In5GaP4Sb2 [Pmm2], +1.6% biaxial strain in the (010) plane / BEEF-vdW / theoretical electronic band gap: 0.00 eV
IrAl8 [I4/mmm], at 20 GPa / hybrid DFT (HSE06) / theoretical electronic band gap: 0.00 eV
Fe2Ir4Pt3 [C2/m] / hybrid DFT (HSE06) (remark: not the ground state) / theoretical electronic band gap: 0.00 eV
B4P3Bi [Amm2] / hybrid DFT (HSE06) / theoretical electronic band gap: 0.54 eV
CdHg2ZnTe4 [P-4m2] / DFT (r2SCAN) / theoretical electronic band gap: 0.36 eV
Al6Si5 [R-3c], at 5 GPa / PBEsol+D3 / theoretical electronic band gap: 0.45 eV
Ir7Sn [Fm-3m], +1.6% uniaxial strain along [110] / HSE12 / theoretical electronic band gap: 0.00 eV
CaRhCoP2 [I-4m2] / DFT (r2SCAN) / theoretical electronic band gap: 0.00 eV
Rh5AgP [P4/mmm], on the lattice of Pd5AgP / revTPSS / theoretical electronic band gap: 0.00 eV
C4Cl3CoO4Ge [R3], at 0.5 GPa / r²SCAN+rVV10 / theoretical electronic band gap: 3.27 eV
Ti2MoS6, two-dimensional structure / hybrid DFT (HSE06) / theoretical electronic band gap: 0.00 eV
In3Al2P5 [R3m], -1% biaxial strain in the (11-20) plane / hybrid DFT (HSE06) / theoretical electronic band gap: 1.80 eV [experiment: In3Al2P5 (alloy, P63mc): band gap = 2.23 eV (nanostructure, 300 K, photoluminescence)]